Compound & Symmetry & Case & Method & Remark & Result & lab value \\
\hline
Ti2S & P63/mmc & - & MACE-MPA-0 (machine-learned potential) & without LO-TO splitting & highest-frequency Γ mode without LO–TO splitting 320 cm⁻¹ & - \\
CsBrCl2 & P63/mmc & - & r2SCAN meta-GGA & - & formation enthalpy -1.26 eV atom⁻¹ & - \\
TaW2B6 & R-3m, no. 166 & -0.5% strain applied along the [11-20] axis & GGA-PBEsol & - & lowest ω_opt(Γ) (< 0 if imaginary) 108.7 cm⁻¹ & - \\
La6P2Se3S & C2, no. 5 & - & r2SCAN+D4 & - & atomic volume 27.5 A^3/atom & - \\
ZrTiSe2Te2 & P3m1, no. 156 & -1% strain applied along the [11-20] axis & DFT-LDA & - & N(E) within ~0.2 eV of EF 0.349 states/eV per atom & - \\
hcp Cd & - & - & r2SCAN+SOC & - & atomic volume 22.0 A^3/atom & volume = 21.59 Å³/atom (diffraction) \\
Li2Be2PSb & P4mm, no. 99 & keeping the Li2Be2PAs lattice & HSE06 hybrid DFT & - & theoretical minimum vertical band gap 1.474 eV & - \\
MnAlSn & I4mm, no. 107 & - & MACE-MPA-0 (machine-learned potential) & - & atomic volume 17.0 A^3/atom & - \\
cubic CsCdCl3 & Pm-3m, no. 221 & - & GGA-PBEsol & - & atomic volume 28.3 A^3/atom & volume = 28.12 Å³/atom (diffraction) \\
ordered MgS0.25Se0.75 & Pm-3m, no. 221 & ε = +1.6% along [110], all other strain components zero & HSE06 hybrid DFT & - & theoretical minimum vertical band gap 2.673 eV & - \\
Ni4MgIn5Sn2 & P-42m, no. 111 & - & r2SCAN meta-GGA & - & atomic volume 19.4 A^3/atom & - \\
TaBS & R-3m & - & r2SCAN+D3(BJ) & - & atomic volume 13.9 A^3/atom & - \\
Ba2Ni3 & P-3m1 & - & rMS-RPBEl & - & atomic volume 28.4 A^3/atom & - \\
HfSn2Se6 & P-3m1, no. 164 & - & r2SCAN+D3(BJ) & without LO-TO splitting & highest-frequency Γ mode without LO–TO splitting 264 cm⁻¹ & - \\
BaIn2P2 & R-3m & - & r2SCAN meta-GGA & - & formation enthalpy -0.76 eV atom⁻¹ & - \\
GaScIn2N4 & Cmmm, no. 65 & - & revPBE0 & - & theoretical minimum vertical band gap 2.589 eV & - \\
rutile SnO2 & P4_2/mnm, no. 136 & biaxially strained by +3% in the (100) plane, cell otherwise fixed & GGA-PBEsol & - & strain energy 28.10 meV atom⁻¹; average in-plane stress (σxx + σyy)/2 (tensile > 0) 11.91 GPa & - \\
HfZrTiS6 & Cm, no. 8 & - & r2SCAN+D3(BJ) & - & atomic volume 21.4 A^3/atom & - \\
Zr3Ag2PdAl3 & P-62m, no. 189 & - & r2SCAN meta-GGA & - & atomic volume 18.3 A^3/atom & - \\
Ba2VO4 & I4/mmm, no. 139 & (100) in-plane biaxial strain of +1% & r2SCAN meta-GGA & doubtful: the gap is so narrow that the bands may be crossed or inverted & theoretical energy gap 0.09 eV & - \\
CaHfIrAl & F-43m, no. 216 & - & r2SCAN meta-GGA & - & D_calc 10.18 g/cm^3; average distance from each atom to its closest neighbor 2.851 angstrom; lattice parameter along the a axis 6.585 angstrom; mean Ca-site bond distance (CN = 8) 2.851 angstrom & - \\
SrMoF6 & C2/m, no. 12 & (100) in-plane biaxial strain of +0.75% & r2SCAN meta-GGA & doubtful: it relaxed to a cell whose proportions differ from the given one's by over 8% & maximum atom-resolved spin moment 1.241 μB; strain energy 0.623 meV atom⁻¹; average in-plane stress (σxx + σyy)/2 (tensile > 0) 0.931 GPa & - \\
Ba2PdSe & R-3m, no. 166 & - & MS2 & doubtful: it includes the strain energy of another functional's geometry & formation enthalpy -1.17 eV atom⁻¹ & - \\
Mg2Zr2Hg & I4/mmm, no. 139 & - & rev-vdW-DF2 & - & N(E) within ~0.2 eV of EF 0.919 states/eV per atom & - \\